DFT results

1. Al1 As1 P1 Tl1 (#25): GGA-PBE (remark: doubtful) polycrystalline shear modulus in the Voigt-Reuss-Hill approximation 30.03 GPa, Hill-averaged Young's modulus 76.46 GPa, Poisson's ratio (Voigt–Reuss–Hill average) 0.273, v<sub>L</sub> (polycrystal) 4.207 km s⁻¹, polycrystalline shear wave velocity 2.351 km s⁻¹, Debye temperature derived from elastic moduli 263.8 K
2. HfGeSi2O8 (I-4m2): LAK cell volume per atom 10.1 Å3/atom
3. ordered GaP<sub>0.25</sub>As<sub>0.5</sub>Sb<sub>0.25</sub> (#6), -1% biaxial strain parallel to (100): GGA-PBEsol strain energy 2.447 meV/atom, average of the two in-plane principal stresses (tension taken as positive) -1.569 GPa
4. mercurous tellurite (#28): rVV10 cell volume per atom 20.4 Å3/atom; vs measured: volume = 19.69 Å³/atom (diffraction)
5. Li2BiAsF12 (P-1), -0.5% uniaxial strain along [001]: GGA-PBE lattice parameter along the a axis 5.275 Å, lattice parameter b 5.500 Å, length of lattice vector c 9.112 Å, ρ<sub>calc</sub> 3.951 g/cm^3, average nearest-neighbor distance ⟨d<sub>NN</sub>⟩ 1.915 Å, minimum first-shell distance around Li 2.010 Å
6. pyrochlore cadmium pyrotantalate: TPSS (remark: doubtful) hole effective mass (harmonic mean over directions) 1.628 m_e
7. ordered Sn<sub>0.75</sub>Si<sub>0.75</sub>Ge<sub>0.5</sub>C (#156): rev-vdW-DF2 lattice parameter along the a axis 3.354 Å, length of lattice vector c 20.67 Å, ρ<sub>calc</sub> 5.226 g/cm^3, average nearest-neighbor distance ⟨d<sub>NN</sub>⟩ 2.116 Å, minimum first-shell distance around C 1.883 Å, maximum first-shell bond length around carbon 2.179 Å
8. GaS (P63mc), on the lattice of GaSe: PBE+D3(BJ) m<sub>e</sub>* 0.18 m_e
9. Hf1 Li8 O6 (#148), -0.8% biaxial strain parallel to (0001): GGA-PBEsol lattice parameter along the a axis 5.399 Å, length of lattice vector c 15.43 Å, ρ<sub>calc</sub> 4.222 g/cm^3, average nearest-neighbor distance ⟨d<sub>NN</sub>⟩ 1.914 Å, minimum first-shell distance around O 1.863 Å, maximum first-shell bond length around oxygen 2.361 Å
10. CdSe (F-43m), on the lattice of CdS: r²SCAN polycrystalline shear modulus in the Voigt-Reuss-Hill approximation 8.28 GPa, Hill-averaged Young's modulus 24.09 GPa, elastic stiffness coefficient c<sub>11</sub> 95.14 GPa, elastic stiffness coefficient c<sub>12</sub> 88.16 GPa, elastic stiffness coefficient c<sub>44</sub> 14.55 GPa; vs measured: CdSe (F-43m): Young's modulus = 53 GPa (film, on GaSb (211)B substrate, nanoindentation); unstrained CdSe (P63mc): shear modulus = 15.3 GPa
11. Li1 Pd1 (#187): GGA-PBEsol lattice parameter along the a axis 2.739 Å, length of lattice vector c 4.151 Å, ρ<sub>calc</sub> 6.978 g/cm^3, average nearest-neighbor distance ⟨d<sub>NN</sub>⟩ 2.609 Å, d<sub>min</sub>(Pd–any atom) 2.609 Å; vs measured: a = 2.767, c = 4.131 Å (diffraction)
12. ordered Ge<sub>0.25</sub>Si<sub>0.75</sub>O<sub>2</sub> (#71), +0.75% biaxial strain parallel to (001): GGA-PBEsol static k value 11.9
13. Al1 Ga5 P6 (#8), -1% biaxial strain parallel to (001): GFN1-xTB (tight binding) cell volume per atom 22.0 Å3/atom
14. α-mercury diiodide, +2.4% biaxial strain parallel to (001), zero out-of-plane strain: PBE+D3(BJ) (remark: doubtful) ε<sub>∞</sub> (isotropic average) 6.061, directionally averaged long-wavelength refractive index 2.462; vs measured: unstrained HgI2 (P42/nmc): refractive index = 2.5 (at 589 nm)
15. Au1 Pd4 Zn2 Zr1 (#166), at p = 2.5 GPa: SevenNet-l3i5 (machine-learned potential) cell volume per atom 16.0 Å3/atom
16. Ca1 Mg2 Sb2 (#164): SevenNet-l3i5+D3(BJ) (machine-learned potential) polycrystalline shear modulus in the Voigt-Reuss-Hill approximation 20.35 GPa, Hill-averaged Young's modulus 52.83 GPa, elastic stiffness coefficient c<sub>11</sub> 74.13 GPa, elastic stiffness coefficient c<sub>12</sub> 36.16 GPa, elastic stiffness coefficient c<sub>13</sub> 28.12 GPa, elastic stiffness coefficient c<sub>33</sub> 62.63 GPa
17. hafnium(IV) sulfide (#225): GGA-PBEsol (remark: doubtful: it includes the strain energy of another functional's geometry) ΔH<sub>f</sub> -1.36 eV/atom
18. alpha-disodium disulfide, at p = 0.5 GPa: GGA-PBE relative volume variation -1.772 %
19. Sc3AlN4 (Pmmm): r2SCAN0 calculated minimum vertical band gap 2.357 eV
20. KLiTaNbO6 (C2), on the lattice of LiAgTaNbO6: GGA-PBE average nearest-neighbor distance ⟨d<sub>NN</sub>⟩ 2.003 Å, ⟨d⟩ from the K site to its 7 NNs 2.626 Å
21. ordered CdS<sub>0.5</sub>Se<sub>0.5</sub> (#123), at p = 2 GPa: PBE+D3 (remark: doubtful) DOS near E<sub>F</sub> (about ±0.2 eV) 0.097 states/eV per atom
22. Cd1 F3 Li1 (#221): DFT-LDA bulk modulus 121 GPa
23. Cd1 H2 Li1 (#123): MACE-MPA-0 (machine-learned potential) cell volume per atom 12.2 Å3/atom
24. CaGa2PbO6 (R-3), at 3 GPa: r²SCAN m<sub>e</sub>* 0.40 m_e
25. C1 Hf1 N1 Zr1 (#10), P2/m-type order, 67% pairs of dissimilar atoms: PW91 DOS near E<sub>F</sub> (about ±0.4 eV) 0.240 states/eV per atom
26. SnBiSbSe4, sheet: GGA-PBEsol (remark: doubtful) electron affinity χ 5.04 eV
27. O4 Ti1 V1 (#119): r²SCAN (remark: doubtful: it includes the strain energy of another functional's geometry) ΔH<sub>f</sub> -2.94 eV/atom
28. Co2 W1 (#164): GGA-PBEsol cell volume per atom 12.4 Å3/atom
29. CoAu2AgSn4 (P2/m): GGA-PBEsol ΔH<sub>f</sub> -0.13 eV/atom
30. ZrTiV2O8 (C222), -1.5% uniaxial strain along [100], other dimensions held: PET-OMat-S (machine-learned potential) strain energy 2.270 meV/atom, uniaxial stress σ (positive in tension) -4.003 GPa
31. O6 Sc1 Ti2 Y1 (#155), at p = 4.5 GPa: DFT-LDA DOS near E<sub>F</sub> (about ±0.2 eV) 0.611 states/eV per atom, spin polarization near E<sub>F</sub> 27.31 %, maximum local spin moment 0.402 μ_B
32. EuZrF6 (Cmme): PBE+U ΔH<sub>f</sub> -4.16 eV/atom